Calculated properties

Crystal; Symmetry; System; Method; Result; measured
Cu₂RhTa; #119; -; MACE-MPA-0 (machine-learned potential); volume 14.0 A^3/atom; -
ordered Ba₀.₅Sr₀.₅SnN₂; #82; -; r2SCAN+rVV10; calculated bandgap 1.66 eV; -
Cu₂ZnAu₆; #2; -; r2SCAN; volume 15.8 A^3/atom; -
MgTe; Fm-3m; +1% biaxial strain in the (001) plane; PBEsol; "ΔE vs. the undeformed cell 1.499 meV atom⁻¹; half-trace of the in-plane stress tensor (compression negative) 1.052 GPa"; -
Al₇Cu; #2; in the unit cell of AgAl₇; PBEsol; ρ(300 K) 7.2 uOhm cm; -
NiRuHfSi₂; #119; -; MACE-MPA-0 (machine-learned potential); formation energy per atom -0.74 eV/atom; -
AlZr₂C MAX phase; -; -; r2SCAN; electronic density of states near the Fermi level (within about 0.2 eV) 0.305 states/eV per atom; -
FeO; #36; in the unit cell of MnO; PBEsol; "electronic density of states near the Fermi level (within about 0.4 eV) 1.264 states/eV per atom; maximum zone-centre phonon frequency ω_max of the modelled cell 426.9 cm-1; largest local spin magnetic moment μ_spin 3.013 μ_B"; FeO (Fm-3m): ordered moment 4.03 μB (for Fe, for the composition Fe₀.₉₉O, at 8 K, by neutron diffraction, on a powder)